{"compound": "S2 Se2 Sn1 V1", "system": "two-dimensional (2D) nanosheet, uniaxially strained in-plane by +1.5%, normal to a shortest lattice vector, remaining dimensions unchanged", "method": "DFT-PBE", "net magnetic moment [μB/atom]": 0.14}
{"compound": "rhombohedral Al5 As3 P2", "space_group": "R3m", "method": "rev-vdW-DF2", "volume [Å³/atom]": 22.4}
{"compound": "AuCuAl4", "space_group": "I422", "system": "+2% uniaxial strain along [001]", "method": "DFT-PBEsol", "density of states within about 0.2 eV of the Fermi level [states/eV per atom]": 0.353, "energy relative to the unstrained cell [meV/atom]": 3.263, "uniaxial stress, positive in tension [GPa]": 3.135}
{"compound": "ilmenite-type lithium tantalate", "measured": "LiTaO3 (R3c): band gap = 4.7 eV", "method": "WC", "theoretical band gap [eV]": 4.39}
{"compound": "Cu2GaAlO4", "space_group": "P-3m1", "system": "-1% uniaxial strain along [11-20]", "method": "DFT (LDA)", "energy relative to the unstrained cell [meV/atom]": 0.794, "uniaxial stress, positive in tension [GPa]": -2.527}
{"compound": "rhombohedral BST50", "space_group": "R3m", "system": "-3% biaxial strain parallel to (0001), zero out-of-plane strain", "measured": "Ba0.5Sr0.5TiO3 (alloy, Pm-3m): optical gap = 3.05 eV (film, spin-coated at 5500 rpm on Si(100), annealed 850 C, reflectance Tauc plot)", "method": "DFT-PBE", "theoretical band gap [eV]": 2.08}
{"compound": "theta-tantalum mononitride", "system": "biaxial ε∥ = -4.5%, (0001) plane", "measured": "unstrained TaN (P-6m2): volume = 10.78 Å³/atom (diffraction)", "method": "SCAN", "volume [Å³/atom]": 9.9}
{"compound": "orthorhombic Rb₂TaNbO₆ (rubidium tantalum niobium oxide)", "space_group": "Pmm2", "system": "pressurized to 5 GPa", "method": "DFT-r2SCAN", "remark": "doubtful", "hole mass (harmonic mean over directions) [m_e]": 1.449}
{"compound": "trigonal Mo1 S2 Se2 W1", "space_group": "P3m1", "measured": "Mo1 S2 Se2 W1 (alloy, P63/mmc): optical gap = 1.74 eV (nanostructure, UV-Vis absorbance)", "method": "r²SCAN+rVV10", "theoretical smallest direct gap [eV]": 1.565}
{"compound": "monoclinic AlIn₃N₄ (aluminum indium nitride)", "space_group": "Cm", "system": "-2.25% biaxial strain parallel to (010), zero out-of-plane strain", "method": "PET-OMAD-S+D3(BJ) (machine-learned potential)", "energy relative to the unstrained cell [meV/atom]": 16.22, "mean in-plane stress, positive in tension [GPa]": -8.677}
{"compound": "monoclinic ZrTi₃O₈ (zirconium titanium oxide)", "space_group": "Pm", "system": "uniaxially strained by -2% along [100]", "method": "SCAN", "theoretical smallest direct gap [eV]": 3.644}
{"compound": "Ga1 In1 Sb2 Te6", "system": "two-dimensional (2D) nanosheet", "method": "DFT-PBE", "remark": "doubtful", "ionization energy [eV]": 4.66}